First-principles data

Experimentally, unstrained GaAs (F-43m) has a volume of 22.59 Å³/atom (diffraction). Within r2SCANh, SC16 gallium arsenide (+0.8% biaxial strain in the (001) plane) is found to have an average volume per atom of 21 Å³/atom. Y2H2FBr3 (#156) was studied in r2SCAN+D3(BJ), where its average electron effective mass equals 2.12 mₑ. Within HSE06, Ca4Ti3O10 (#139) (at 20 GPa) is found to have a calculated VBM–CBM gap of 3.5 eV. Nb2V3Mo (#166) (-2% biaxial strain in the (0001) plane) was studied in r2SCAN, where its calculated VBM–CBM gap equals 0.0 eV. Within r2SCAN, AuAlSTe (I212121) (remark: doubtful: it includes the strain energy of another functional's geometry) is found to have an E_f of -0.5 eV/atom. Within SevenNet-0 (machine-learned potential), Ti8Ru3Cu5 (#99) (remark: without LO-TO splitting) is found to have a highest optical phonon frequency at Γ of 260 cm^-1. CaAg2S2 (#164) (at 20 GPa) was studied in GW (G0W0@HSE06), where its calculated VBM–CBM gap equals 2.4 eV. CuScSeTe (#160) (-4.5% uniaxial strain along [11-20]) was studied in r2SCAN, where its lattice constant a equals 4.362 Å, its unit cell dimension c equals 20.16 Å, its calculated density equals 4.891 g cm⁻³, its mean nearest-neighbor separation equals 2.562 Å, its smallest first-neighbour distance of selenium equals 2.536 Å and its maximum first-shell bond length around selenium equals 2.644 Å. Cu4Al2InBS8 (#5) (-0.5% biaxial strain in the (001) plane) was studied in PET-OMAD-S (machine-learned potential), where its E_strained − E_unstrained equals 0.425 meV atom⁻¹ and its average in-plane normal stress (+ tensile, − compressive) equals -0.766 GPa. NiAs-type niobium monosulfide (+3% uniaxial strain along [1-100]) was studied in HSE06, where its DOS within ~0.2 eV of EF equals 0.541 states/eV per atom, its average electron speed at the Fermi level equals 6.548 10⁵ m/s, its E_strained − E_unstrained equals 7.818 meV atom⁻¹ and its applied uniaxial stress (σ > 0 for tension) equals 5.858 GPa. TiSnO4 (#119) was studied in DD-PBE0, where its calculated VBM–CBM gap equals 4.2 eV. Within SG4, PdGe2 (#12) is found to have a DOS within ~0.2 eV of EF of 0.343 states/eV per atom. When MnS2 (pyrite, Pa-3) is measured, the ordered moment is 5 μB (for Mn). MnS2 (manganese disulfide) (#166) was studied in r2SCAN+rVV10, where its DOS within ~0.2 eV of EF equals 0.098 states/eV per atom, its degree of spin polarisation around EF equals 53.67 % and its maximum local spin moment equals 3.100 μ_B. Within mBEEF, C50H48N6S2 (P-1) is found to have an average electron effective mass of 2.28 mₑ. Hf4ZrS10 (C2/m) (+3% shear strain between [010] and [001]) was studied in rev-vdW-DF2, where its calculated VBM–CBM gap equals 0.8 eV. Within r2SCAN, Ag3ReF7 (#8) is found to have a net magnetization of 0.3 μ_B/atom. CaNiSi2 (P63/mmc) (+1% uniaxial strain along [0001]) was studied in HSE06, where its calculated VBM–CBM gap equals 0.0 eV. Within r2SCAN, InSbF6 (#12) (remark: doubtful) is found to have a harmonic average of the effective mass of holes over crystal directions of 1.291 mₑ. Ti3Te (#223) (+2% uniaxial strain along [001]) was studied in PBEsol, where its DOS within ~0.2 eV of EF equals 1.483 states/eV per atom, its E_strained − E_unstrained equals 4.000 meV atom⁻¹ and its applied uniaxial stress (σ > 0 for tension) equals 3.375 GPa. Measurements on MgF2 (P42/mnm) find an optical gap of 11.8 eV (single crystal). MgF2 (magnesium fluoride) (#64) was studied in GW (G0W0@HSE06), where its calculated VBM–CBM gap equals 12.1 eV. Within DD-r2SCANH, Mg2CuAlSe4 (#121) is found to have a calculated Eg^dir of 3.088 eV. SiBr3At (Pmn21) was studied in PET-MAD-S 1.6+D3(BJ) (machine-learned potential), where its E_f equals -0.9 eV/atom. NbRu5Al4 (#123) was studied in LDA (remark: doubtful: it includes the strain energy of another functional's geometry), where its E_f equals -0.6 eV/atom. Within r2SCAN+rVV10, MnV2O2F8 (C2/m) (at 1 GPa) is found to have a net magnetization of 0.4 μ_B/atom.